{"compound": "zirconium monogermanide", "space_group": "Cmcm, no. 63", "system": "-1.5% biaxial strain in the (001) plane", "method": "PET-OMAD-S (machine-learned potential)", "volume [Å³/atom]": 18}
{"compound": "ZnAgGaSe₂S", "space_group": "P1, no. 1", "method": "GGA-PBEsol", "volume [Å³/atom]": 23}
{"compound": "Ba₂CuAu", "space_group": "P6₃/mmc, no. 194", "system": "+1.5% uniaxial strain along [1-100]", "method": "HSE", "volume [Å³/atom]": 39}
{"compound": "InAl₇N₅AsP₂", "space_group": "Pm, no. 6", "method": "HSE", "volume [Å³/atom]": 14}
{"compound": "InGaB2As4", "space_group": "Amm2", "method": "HSE", "volume [Å³/atom]": 19}
{"compound": "KVF₂Cl₂", "space_group": "P4/mmm, no. 123", "method": "r2SCAN-L", "volume [Å³/atom]": 20}
{"compound": "Ta₄Rh₃", "space_group": "P6/mmm, no. 191", "method": "PET-OMat-S (machine-learned potential)", "volume [Å³/atom]": 16}
{"compound": "Mg₃Rh₄Al", "space_group": "P4/mmm, no. 123", "method": "mBEEF", "volume [Å³/atom]": 14}
{"compound": "base-centered orthorhombic (BCO) NiTi", "system": "-1% biaxial strain in the (001) plane", "measured": "unstrained NiTi (P21/m): volume 13.73 Å³/atom (diffraction)", "method": "TM", "volume [Å³/atom]": 13}
{"compound": "AlB2-type hafnium diboride", "system": "+2% uniaxial strain along [1-100]", "measured": "unstrained HfB2 (P6/mmm): volume 9.90 Å³/atom (diffraction)", "method": "PET-OMAD-S (machine-learned potential)", "volume [Å³/atom]": 10}
{"compound": "Y₄Ti₄Pb₃Ge", "space_group": "I4mm, no. 107", "method": "GGA-PBEsol", "volume [Å³/atom]": 23}
{"compound": "SrLaZnIn", "space_group": "F-43m", "method": "r²SCAN", "volume [Å³/atom]": 30}
{"compound": "Ta₆NiPt₃", "space_group": "Amm2, no. 38", "system": "-1.5% biaxial strain in the (100) plane", "method": "EAM (force field)", "volume [Å³/atom]": 16}
{"compound": "CsKSe", "space_group": "F4̄3m, no. 216", "method": "MS2", "volume [Å³/atom]": 44}
{"compound": "InGaAl₄P₆", "space_group": "P3m1, no. 156", "method": "GGA-PBEsol", "volume [Å³/atom]": 21}
{"compound": "Ti2NbPd", "space_group": "Fm-3m", "method": "optB86b-vdW", "volume [Å³/atom]": 16}
{"compound": "rhombohedral boron nitride", "system": "+1% uniaxial strain along [11-20]", "measured": "unstrained BN (F-43m): volume 5.91 Å³/atom (diffraction)", "method": "rev-vdW-DF2", "volume [Å³/atom]": 9}
{"compound": "Nb4CP2N", "space_group": "P-3m1", "method": "GGA-PBEsol", "volume [Å³/atom]": 13}
{"compound": "zinc-blende ZnSe", "system": "+2% biaxial strain in the (110) plane", "measured": "unstrained ZnSe (F-43m): volume 22.76 Å³/atom (diffraction)", "method": "PET-MAD-S 1.6 (machine-learned potential)", "volume [Å³/atom]": 23}
{"compound": "W2AuPd3", "space_group": "Pmm2", "system": "+2.4% uniaxial strain along [001]", "method": "MS-PBEl", "volume [Å³/atom]": 15}
{"compound": "CeCoGe₃", "space_group": "I4mm, no. 107", "measured": "volume 18.34 Å³/atom (diffraction)", "method": "r²SCAN", "volume [Å³/atom]": 18}
{"compound": "VAu", "space_group": "P4/nmm, no. 129", "method": "MACE-MPA-0 (machine-learned potential)", "volume [Å³/atom]": 15}
{"compound": "antiperovskite La₃InO", "system": "at 1 GPa", "method": "HSE", "volume [Å³/atom]": 26}
{"compound": "MgCd₃Te₄", "space_group": "R3m, no. 160", "method": "PET-MAD-S 1.6 (machine-learned potential)", "volume [Å³/atom]": 35}